In experiments on unstrained AlAs (zinc blende, F-43m), the highest zone-centre phonon is 363 cm⁻¹ (Raman). CHGNet 0.3.0 (machine-learned potential) gives WZ AlAs (+0.75% uniaxial strain along [1-100]) (remark: without LO-TO splitting) a highest zone-center phonon frequency of 221 cm-1.
In experiments on HfO2 (P21/c) at ambient pressure, the highest zone-centre phonon is 773 cm⁻¹ (Raman scattering). DFT-LDA predicts that tetragonal HfO$_2$ (at 2 GPa) (remark: without LO-TO splitting) has a highest zone-center phonon frequency of 683 cm-1.
When AlN (F-43m) is measured, the highest zone-centre phonon is 646 cm⁻¹ (film, infrared spectroscopic ellipsometry). MEAM (force field) gives AlN (-2% uniaxial strain along [0001]) (remark: without LO-TO splitting) a highest zone-center phonon frequency of 790 cm-1.
DFT (PBEsol) gives delta-WN (P-6m2) (+1.5% biaxial strain in the (0001) plane) (remark: without LO-TO splitting) a highest zone-center phonon frequency of 477 cm-1.
r2SCAN meta-GGA predicts that cubic AgCs$_2$F$_6$Y (Fm$\bar{3}$m, no. 225) (+4.5% biaxial strain in the (110) plane) (remark: without LO-TO splitting) has a highest zone-center phonon frequency of 476 cm-1.
PET-OMat-S (machine-learned potential) predicts that orthorhombic Ga$_2$Pb$_2$SrZr (Amm2, no. 38) (remark: without LO-TO splitting) has a highest zone-center phonon frequency of 176 cm-1.
MACE-MPA-0 (machine-learned potential) predicts that rhombohedral B$_2$NP (R3m, no. 160) (remark: without LO-TO splitting) has a highest zone-center phonon frequency of 767 cm-1.
r2SCAN meta-GGA gives hexagonal CaGeSe$_3$Zn (P$\bar{6}$, no. 174) (remark: without LO-TO splitting) a highest zone-center phonon frequency of 186 cm-1.
SevenNet-0 (machine-learned potential) predicts that monoclinic Cu$_2$InLaO$_4$ (C2/m, no. 12) (-1% biaxial strain in the (001) plane) (remark: without LO-TO splitting) has a highest zone-center phonon frequency of 660 cm-1.
Experimentally, Sb (rhombohedral beta-phase (grey arsenic type), R-3m) at ambient pressure has a highest zone-centre phonon of 149.2 cm⁻¹ (Raman spectroscopy). PET-OMat-S (machine-learned potential) predicts that rhombohedral Sb (R$\bar{3}$m, no. 166) (at 3 GPa) (remark: without LO-TO splitting) has a highest zone-center phonon frequency of 160 cm-1.
GFN1-xTB (tight binding) gives monoclinic MoS$_2$Se$_2$W (Pm, no. 6) (-1.5% biaxial strain in the (001) plane) (remark: doubtful: it relaxed to a cell whose proportions differ from the given one's by over 8%; without LO-TO splitting) a highest zone-center phonon frequency of 404 cm-1.
Experimentally, GeTe (R3m) has a highest zone-centre phonon of 123 cm⁻¹ (Raman). DFT (PBEsol) predicts that alpha-GeTe (remark: without LO-TO splitting) has a highest zone-center phonon frequency of 124 cm-1.
rigid-ion Morse (force field) gives tetragonal Al$_2$CaO$_6$Zr (P4/mmm, no. 123) (remark: without LO-TO splitting) a highest zone-center phonon frequency of 893 cm-1.
DFT (PBE) gives tetragonal MgO$_4$Zn$_3$ (I$\bar{4}$2m, no. 121) (+0.75% biaxial strain in the (001) plane) (remark: without LO-TO splitting) a highest zone-center phonon frequency of 515 cm-1.
WC predicts that BaGaGeH (P3m1) (+4.5% biaxial strain in the (11-20) plane) (remark: without LO-TO splitting) has a highest zone-center phonon frequency of 1095 cm-1.
rev-vdW-DF2 predicts that a sheet of MoTeSe (remark: without LO-TO splitting) has a highest zone-center phonon frequency of 316 cm-1.